First-principles data

1. CaCuGeSe3 (P-6): PBE formation energy from the elements -0.52 eV/atom
2. trigonal Te (P3_221): r2SCAN+D3(BJ) theoretical band gap Eg 0.30 eV; vs experiment: band gap 0.33 eV